crystal; space group; system; theory; remark; result; observed
1T-SnSe2; No. 164; -; GW (G0W0@HSE06); -; theoretical smallest direct gap 2.082 eV; smallest direct gap 1.97 eV (CdI2 type, single crystal, 77 K, allowed direct transitions, optical absorption edge)
monoclinic Li2RbCs3P2; No. 6; uniaxially strained by +3% along [100]; r2SCAN+D3(BJ)-ATM; -; theoretical smallest direct gap 1.375 eV; -
triclinic NbTe2Br2; No. 2; same cell size and shape as NbSe2Br2; r2SCAN+D3(BJ)-ATM; -; theoretical smallest direct gap 0.535 eV; -
tetragonal CuSrTeF; No. 129; -; r2SCAN+SOC; -; theoretical smallest direct gap 1.690 eV; -
SrLa2SnO6; R3; -; WC; -; theoretical smallest direct gap 3.801 eV; -
cubic Rb3As; No. 225; -; DFT (r2SCAN); -; theoretical smallest direct gap 1.116 eV; -
tetragonal Rb2GeF4Br2; No. 139; +2.25% (100) biaxial strain; B3PW91; -; theoretical smallest direct gap 5.782 eV; -
orthorhombic In5P4Sb; No. 44; -1.2% (100) biaxial strain; HISS+SOC; -; "theoretical smallest direct gap 1.192 eV; energy relative to the unstrained cell 3.436 meV/atom; mean in-plane stress, positive in tension -1.722 GPa"; -
hexagonal BiSeBr; No. 186; +2.25% biaxial (0001) strain at constant perpendicular cell length; HSE06+D3; -; "theoretical smallest direct gap 2.038 eV; energy relative to the unstrained cell 7.014 meV/atom; mean in-plane stress, positive in tension 1.507 GPa"; BiSeBr (Pnma): smallest direct gap 1.54 eV (film, room-temperature photoluminescence peak)
tetragonal Hf2GeN4; No. 122; -; BEEF-vdW; -; theoretical smallest direct gap 1.843 eV; -
CaPbHf2O6; Imm2; +3% biaxial strain in the (100) plane, other dimensions held; B1WC; -; theoretical smallest direct gap 4.529 eV; -
Zn3S2Te; P3m1; -; hybrid DFT (HSE06); -; theoretical smallest direct gap 1.261 eV; -
tetragonal Li2CsTeBr; No. 107; -; DFT-LDA; -; theoretical smallest direct gap 2.608 eV; -
CaNa2SiSTe3; Cm; -; evGW@r2SCAN; -; theoretical smallest direct gap 2.768 eV; -
tetragonal Al4PAs2Sb; No. 82; same cell size and shape as Ga4PAs2Sb; r2SCANh; -; theoretical smallest direct gap 1.890 eV; -
orthorhombic B4P2AsSb; No. 25; -; DFT (r2SCAN); -; theoretical smallest direct gap 0.946 eV; -
monoclinic Si2C3; No. 12; -; hybrid DFT (HSE06); -; theoretical smallest direct gap 2.460 eV; -
rhombohedral SnCaNa2Br6; No. 146; -; hybrid DFT (HSE06); -; theoretical smallest direct gap 4.226 eV; -
monoclinic Ge2BiInTe5; No. 8; -; r2SCAN0; -; theoretical smallest direct gap 1.528 eV; -
trigonal AlInP2; No. 156; P = 1 GPa; DFT (r2SCAN); -; theoretical smallest direct gap 2.118 eV; In0.5Al0.5P (zincblende random alloy, F-43m): smallest direct gap 2.6 eV (film, low-temperature optical absorption)
monoclinic SnZrHfS6; No. 8; -; GW (G0W0@r2SCAN); -; theoretical smallest direct gap 2.261 eV; -
tetragonal GaAgGeS4; No. 82; -; hybrid DFT (HSE06); -; theoretical smallest direct gap 3.225 eV; GaAgGeS4 (Fdd2): band gap 2.95 eV
3R-AlCuO2; -; +1.6% strain along [11-20], no Poisson relaxation; DD-RSH-CAM; -; theoretical smallest direct gap 5.322 eV; -
tetragonal Al3In2As5; No. 119; -; rVV10; -; theoretical smallest direct gap 0.333 eV; -
beta-TaNO; -; +1.6% (010) biaxial strain; WC; -; theoretical smallest direct gap 2.183 eV; unstrained TaNO (P21/c): smallest direct gap 2.67 eV (powder, optical)
rhombohedral Rb4SeTe; No. 166; -1.2% (11-20) biaxial strain; GW (G0W0@r2SCAN); -; theoretical smallest direct gap 3.461 eV; -
trigonal ZnMgO2; No. 156; -; r2SCAN0; -; theoretical smallest direct gap 4.355 eV; ZnMgO2 (alloy, P63mc): band gap 4.5 eV (film)
Sb4Se4I3Cl; Cm; -; HSE06+D3(BJ); -; theoretical smallest direct gap 1.131 eV; -
orthorhombic ZrSrO3; No. 74; -; DD-RSH-CAM; -; theoretical smallest direct gap 6.452 eV; -
rhombohedral Al2In3P2Sb3; No. 160; -1.5% (0001) biaxial strain; DFT (r2SCAN); doubtful: the gap is so narrow that the bands may be crossed or inverted; theoretical smallest direct gap 0.032 eV; -
ScSi2TaO8; I-4m2; -; hybrid DFT (HSE06); -; "theoretical smallest direct gap 5.646 eV; hole mass (harmonic mean over directions) 2.356 m_e"; -
triclinic Au2BaSiS3Se; No. 1; -; DFT-LDA; -; theoretical smallest direct gap 1.474 eV; -